Computed values

| formula | space group | system | theory | remark | result | lab value |
|---|---|---|---|---|---|---|
| intermetallic NiCoPtAl3 | P4mm, no. 99 | - | PET-OMat-S (machine-learned potential) | without LO-TO splitting | highest optical phonon frequency at Γ 344 cm-1 | - |
| lithium beryllium arsenide LiBeAs | P4/nmm, no. 129 | +1.5% (110) biaxial strain | SevenNet-0 (machine-learned potential) | - | lowest optical-branch frequency at the BZ center (negative for an imaginary mode) 70.76 cm-1 | - |
| SbFeNi2O6 | R3, no. 146 | -1% (0001) biaxial strain | PBE | - | cell length a 5.058 angstrom; c-axis lattice parameter 13.98 angstrom; mass density 6.289 g/cm^3; average nearest-neighbor distance 1.964 angstrom; minimum first-shell distance around O 1.929 angstrom; d_max from O to its first coordination shell 2.182 angstrom | - |
| praseodymium manganese iron boride Pr2Mn6Fe11B3 | R-3m, no. 166 | - | PBE | - | heat of formation 0.0 eV atom⁻¹ | - |
| ZrCo6Si2Ge4 | P-6m2, no. 187 | - | optB88-vdW | - | heat of formation -0.4 eV atom⁻¹ | - |
| vanadium tantalum oxide VTaO4 | Cmc21, no. 36 | cell parameters taken from ScTaO4 | PBE | - | calculated E_gap 0.0 eV | - |
| indium gallium aluminum arsenide InGa2Al2As5 | R3m, no. 160 | - | r²SCAN | - | orientationally averaged effective hole mass (harmonic average) 0.193 m₀ | - |
| Janus SnSSe | P3m1, no. 156 | - | r²SCAN+D3(BJ) | - | mass density 5.169 g/cm^3; average nearest-neighbor distance 2.628 angstrom; cell length a 3.743 angstrom; c-axis lattice parameter 6.084 angstrom; ⟨d⟩ from the Sn site to its 6 NNs 2.642 angstrom | - |
| vanadium tungsten titanium oxide V2WTiO8 | Pm, no. 6 | - | PBEsol | doubtful: it includes the strain energy of another functional's geometry | heat of formation -2.5 eV atom⁻¹ | - |
| Sb2CS | R3m, no. 160 | - | PBEsol | - | heat of formation 0.7 eV atom⁻¹ | - |
| potassium manganese hydride KMnH3 | Pm-3m, no. 221 | ferromagnetic order | PBE | doubtful | electronic density of states near the Fermi level (within about 0.4 eV) 0.415 states/eV per atom; spin polarization near the Fermi level -66.38 % | - |
| molybdenum iridium silicide MoIrSi | F-43m, no. 216 | - | PET-OMat-S (machine-learned potential) | - | volume per atom 17 Å3/atom | - |
| KMnAs3O9 | P-6c2, no. 188 | - | r²SCAN | - | total magnetic moment per atom 0.0 μB/atom | - |
| Cs3HBr2 | P-6m2 | - | LDA | - | volume per atom 39 Å3/atom | - |
| titanium tungsten oxide TiWO4 | Cmmm, no. 65 | -2.4% (001) biaxial strain | PBE | - | volume per atom 11 Å3/atom | - |
| hafnium titanium iridium silicide HfTiIr2Si4 | Pm, no. 6 | -3% uniaxial deformation along [010] | r²SCAN | - | electronic density of states near the Fermi level (within about 0.2 eV) 0.501 states/eV per atom; total energy per atom referenced to zero strain 6.242 meV per atom; uniaxial stress (tension positive) -4.380 GPa | - |
| Mg2TiSiO6 | Cm, no. 8 | - | LDA | doubtful: it includes the strain energy of another functional's geometry | heat of formation -3.1 eV atom⁻¹ | - |
| Co3InN | Pm-3m | +2% uniaxial strain along [111], other dimensions held | SevenNet-l3i5 (machine-learned potential) | - | total energy per atom referenced to zero strain 3.362 meV per atom; uniaxial stress (tension positive) 4.612 GPa | - |
| WAl3 | I4/mmm | - | EAM (force field) | - | volume per atom 17 Å3/atom | - |
| VHI | P63/mmc | at 8 GPa | LDA | - | total magnetic moment per atom 1.0 μB/atom | - |
| AlInGa6Sb6As2 | Imm2 | -2.4% uniaxial strain along [010] | PBE | - | calculated E_gap 0.0 eV | - |
| LuSi2NbO8 | I-4m2, no. 119 | - | PBE | - | calculated minimum vertical band gap 2.930 eV | - |
| rhombohedral BaTiO3 | R3m, no. 160 | - | PBE | - | isotropic aggregate VS 2.679 km/s; elastic Debye temperature θD 374.3 K | BaTiO3 (P4mm): transverse speed of sound 3160 m/s (298 K, poled ceramic, constant D (piezoelectrically stiffened)) |
| double perovskite Ba2LiOsO6 | - | -0.75% (111) biaxial strain | PBE | - | volume per atom 14 Å3/atom | unstrained Ba2LiOsO6 (Fm-3m): volume 13.31 Å³/atom (diffraction) |
| HfGe2SiO8 | Pmmm | - | r²SCAN | - | CBM effective mass 0.38 m₀ | - |
| ordered Ge0.5Si0.5O2 | Cmmm, no. 65 | +3% uniaxial deformation along [010] | LDA | - | calculated minimum vertical band gap 3.127 eV | - |
| Cu2FeSSe2 | P3m1 | +2% uniaxial strain along [11-20] | AM05 | - | electronic density of states near the Fermi level (within about 0.4 eV) 0.528 states/eV per atom; spin polarization near the Fermi level -14.28 %; max. atomic spin moment ms 2.609 Bohr magnetons | - |
| AsSb3 | Cm, no. 8 | +1% biaxial strain in (100), no Poisson relaxation | PBE | doubtful | electronic density of states near the Fermi level (within about 0.2 eV) 0.065 states/eV per atom | - |
| Ni3SeO6 | R3, no. 146 | - | BLYP | not the ground state | total magnetic moment per atom 0.6 μB/atom | - |
| niobium tungsten molybdenum silicide NbW2Mo2Si10 | Fmmm, no. 69 | - | PET-OMAD-S (machine-learned potential) | - | bulk modulus B0 198 GPa | - |
| Nb2TiVO8 | C2/m | - | PET-OMat-S (machine-learned potential) | - | volume per atom 12 Å3/atom | - |
| titanium vanadium niobium oxide TiV2NbO8 | C2/m, no. 12 | -1% (010) biaxial strain | PBE | - | d_max from V to its first coordination shell 1.984 angstrom; strain along the (010) plane normal 0.673 % | - |